Calculated properties

When B-type Sc2O3 in C2/m is calculated with PBEsol, the V/N is 10.9 Å^3/atom. In experiments on Sc2O3 (Ia-3), the volume is 11.80 Å³/atom (diffraction). When Ge2Sb2Se5 in R3m is calculated with r²SCAN+rVV10, the C44 is 13.86 GPa and the Poisson's ratio νH in the Hill approximation is 0.284. When α-AlF3 in R-3c is calculated with MS2 (remark: doubtful: it includes the strain energy of another functional's geometry), the formation energy from the elements is -3.44 eV atom⁻¹. Measurements on it find a formation enthalpy of -1510.4 kJ/mol, or -3.9136 eV/atom (hexagonal, 298 K). We ran r²SCAN on Ge2 O8 Si1 Sn1 in Cmmm (remark: without LO-TO splitting) and found that its highest phonon wavenumber at q = 0 (without LO–TO splitting) is 866 cm^-1. When thoreaulite (SnTa2O6) is calculated with r²SCAN (remark: without LO-TO splitting), the highest phonon wavenumber at q = 0 (without LO–TO splitting) is 918 cm^-1. When Al2 Ga3 In1 Sb6 in Pmm2 is calculated with HSE06, the calculated direct gap Eg,dir is 0.893 eV. When Ga2Al2N3P in P3m1 (+0.8% biaxial strain in the (0001) plane) is calculated with PBEsol, the V/N is 12.9 Å^3/atom. We ran HLE16 on Al1 B3 P3 Sb1 in Cm and found that its harmonic mean of the directional hole effective masses is 0.306 mₑ.